P<sub>2</sub>Se<sub>3</sub> (diphosphorus triselenide) (space group No. 14) was studied in SevenNet-0+D3(BJ) (machine-learned potential), where its formation energy per atom equals -0.01 eV/atom.
Bi<sub>2</sub>WO<sub>6</sub> (bismuth tungstate) (space group No. 41) (+0.8% uniaxial strain along [001]) was studied in GGA-PBEsol, where its theoretical direct band gap equals 2.021 eV.
LuLaRu<sub>6</sub>Sn<sub>4</sub> (space group No. 191) (at 3 GPa) was studied in GGA-PBE (remark: doubtful), where its cell volume per atom equals 19.9 A^3/atom.
Within GGA-PBE, HfZr<sub>2</sub>TiSe<sub>8</sub> (space group No. 38) (remark: doubtful: the gap is so narrow that the bands may be inverted) is found to have a hole conductivity effective mass (directional harmonic mean) of 0.254 mₑ.
Within GGA-PBE, normal spinel magnesium orthostannate is found to have a shear sound speed (polycrystalline) of 3.769 km s⁻¹ and a Debye temperature Θ<sub>D</sub> from the average sound velocity of 552.5 K. In experiments on it, the transverse speed of sound is 3.91 km/s (spinel, polycrystal).
WMoS<sub>4</sub> (space group No. 187) was studied in PBE+D3(BJ), where its cell volume per atom equals 17.3 A^3/atom.
Within r²SCAN, Sc<sub>3</sub>GaH<sub>12</sub> (space group No. 166) (remark: doubtful) is found to have a hole conductivity effective mass (directional harmonic mean) of 0.606 mₑ.
Within GLLB-SC, Tl<sub>9</sub>Sb<sub>2</sub>AsS<sub>9</sub> (space group No. 156) (+2% biaxial strain in the (11-20) plane) is found to have a theoretical direct band gap of 2.996 eV.
SnSiO3 (space group Cm) was studied in SevenNet-l3i5 (machine-learned potential), where its incompressibility equals 42 GPa.
w-indium nitride was studied in rev-vdW-DF2, where its formation energy per atom equals -0.02 eV/atom. In the lab, it shows a formation enthalpy of -21 kJ/mol (wurtzite, 298 K).
Within GGA-PBE, zinc-blende SiGe is found to have a G<sub>H</sub> of 55.32 GPa, a polycrystalline Young's modulus (Hill) of 133.1 GPa and a relative energy E<sub>rel</sub> (reference: P3m1 structure) of -8.51 meV per atom.
Within PW91, NbMoCo4 (space group F-43m) is found to have a DOS within ~0.2 eV of E<sub>F</sub> of 1.801 states/eV per atom.
Within SevenNet-l3i5 (machine-learned potential), RuCoSi<sub>2</sub> (space group No. 4) is found to have a cell volume per atom of 12.2 A^3/atom.
BaSrZr<sub>2</sub>O<sub>6</sub> (space group No. 38) was studied in GGA-PBE, where its theoretical band gap E<sub>g</sub> equals 3.22 eV.
Within LDA, In2SbBi (space group P21/m) (+2.4% biaxial strain in the (001) plane) is found to have a DOS within ~0.2 eV of E<sub>F</sub> of 0.275 states/eV per atom.
Ga<sub>3</sub>As<sub>2</sub>Sb (space group No. 44) (-1% biaxial strain in the (100) plane) was studied in GGA-PBEsol (remark: without LO-TO splitting), where its highest phonon wavenumber at q = 0 (without LO–TO splitting) equals 272 1/cm.
Within vdW-DF-cx, Ag<sub>3</sub>SI (silver sulfide iodide) (space group No. 146) is found to have a cell volume per atom of 23.0 A^3/atom. In experiments on it, the volume is 23.06 Å³/atom (diffraction).
Within r2SCAN+rVV10, MnPS<sub>3</sub> (manganese phosphorus trisulfide) (space group No. 12) (+2.25% uniaxial strain along [010], other dimensions held) is found to have a net spin moment of 0.00 μB/atom.
Within r²SCAN, In<sub>2</sub>TeS (space group No. 69) (-1.6% uniaxial strain along [001]) is found to have a cell volume per atom of 29.9 A^3/atom.
Within r²SCAN, FeBiAsS (space group No. 129) is found to have a DOS within ~0.2 eV of E<sub>F</sub> of 0.412 states/eV per atom, a spin polarization ratio near the Fermi energy of 9.61 % and a maximum atom-resolved spin moment of 2.592 Bohr magnetons.
GeSiO<sub>4</sub> (space group No. 14) (-1% uniaxial strain along [100]) was studied in rigid-ion Morse (force field), where its total energy per atom referenced to zero strain equals 1.017 meV per atom and its axial stress under uniaxial loading (tensile positive) equals -3.799 GPa.
NbVN<sub>2</sub> (space group No. 40) was studied in GGA-PBEsol, where its formation energy per atom equals -1.26 eV/atom.
YSc<sub>2</sub>InN<sub>4</sub> (space group No. 139) (+4.5% shear strain between [110] and [001]) was studied in HSEsol, where its theoretical direct band gap equals 1.602 eV.
HgZn<sub>2</sub>SeTe<sub>2</sub> (space group No. 156) (-1.2% biaxial strain in the (0001) plane) was studied in PBE+D3, where its total energy per atom referenced to zero strain equals 2.275 meV per atom and its average in-plane normal stress (+ tensile, − compressive) equals -1.054 GPa.